Computed values

| formula | space group | functional | elastic stiffness c33 [GPa] | elastic stiffness c44 [GPa] | elastic stiffness c66 [GPa] | lab value |
|---|---|---|---|---|---|---|
| strontium germanate | Pm-3m | DFT (LDA) | 349 | 159 | 159 | - |
| rock-salt hafnium monocarbide | Fm-3m | DFT-HSE06 | 533 | 195 | 195 | C44 = 180 GPa |
| AgYbGe | P-62m | AM05 | 110 | 55.9 | 35.1 | C33 = 39.7 GPa (ZrNiAl type, single crystal, 4.2 K, ultrasonic phase comparison), C44 = 34.4 GPa (single crystal, 4.2 K, zero magnetic field, ultrasonic phase comparison), C66 = 25 GPa (single crystal, 4.2 K, zero magnetic field, ultrasonic phase comparison) |
| yttrium hexaboride | Pm-3m | B3LYP | 465 | 32.4 | 32.4 | - |
| B1 potassium bromide | - | DFT-r2SCAN | 38.7 | 5.3 | 5.3 | C44 = 5.07 GPa (NaCl structure, single crystal, 298 K, adiabatic, ultrasonic) |
| cubic hafnium(IV) nitride | - | DFT-r2SCAN | 424 | 115 | 115 | - |
| alpha-arsenic tritelluride | C2/m | rev-vdW-DF2 | 46.9 | 42.1 | 15.3 | - |
| sperrylite (platinum diarsenide) | - | DFT (LDA) | 342 | 77.7 | 77.7 | - |
| RbTi2(PO4)3 | R-3c | r2SCAN0 | 263 | 93.7 | 57.0 | - |
| cassiterite (stannic oxide) | - | r2SCAN+D4 | 443 | 101 | 209 | C33 = 449 GPa (single crystal, ultrasonic pulse superposition), C44 = 103.1 GPa (cassiterite (rutile structure), 298 K), C66 = 207 GPa (single crystal, ultrasonic pulse superposition) |
| hexagonal La2O3 | P-3m1 | DFT-HSE06 | 138 | 62.8 | 44.1 | - |
| CsCl-type ammonium chloride | P-43m | revPBE+D3 | 48.6 | 16.0 | 16.0 | - |
| rutile manganese difluoride | - | DFT-r2SCAN | 168 | 27.9 | 72.4 | C33 = 165.3 GPa (295 K, average of earlier room-temperature measurements), C44 = 30.9 GPa (rutile, single crystal, resonance frequency), C66 = 69.7 GPa (295 K, average of earlier room-temperature measurements) |
| AlB2-type magnesium diboride | - | revPBE | 257 | 68.0 | 178 | - |
| 2H-MoSe2 | P63/mmc | revTPSS | 15.7 | 11.2 | 70.9 | C33 = 54.9 GPa (femtosecond pump-probe), C44 = 18.8 GPa (single crystal, micro-Brillouin light scattering), C66 = 71 GPa (single crystal, micro-Brillouin light scattering) |
| α-cobalt(II) orthosilicate | - | B3LYP | 291 | 60.8 | 28.3 | - |
| YAl2 | Fd-3m | PBE0 | 193 | 69.1 | 69.1 | - |
| LuNi2B2C | I4/mmm | BLYP | 282 | 50.5 | 117 | C33 = 306.8 GPa (77 K, ultrasonic phase method), C44 = 59.7 GPa (77 K, ultrasonic phase method), C66 = 157.1 GPa (77 K, ultrasonic phase method) |
| Y-123 (Y-123) | - | revPBE | 105 | 43.8 | 76.3 | - |
| rhombohedral vanadium(III) oxide | - | vdW-DF2 | 308 | 109 | 80.3 | C33 = 316 GPa (high-temperature metallic phase, 298 K), C44 = 80 GPa (high-temperature metallic phase, 273 K) |
| rock-salt CsH | Fm-3m | revPBE+D3 | 22.0 | 5.7 | 5.7 | - |
| hP12-tungsten diboride | - | BEEF-vdW | 679 | 222 | 225 | - |
| diamond-cubic germanium | - | OFR2 | 117 | 66.7 | 66.7 | C44 = 67.1 GPa (single crystal, 298 K) |
| α-WB | I41/amd | PBE+D3 | 610 | 243 | 273 | - |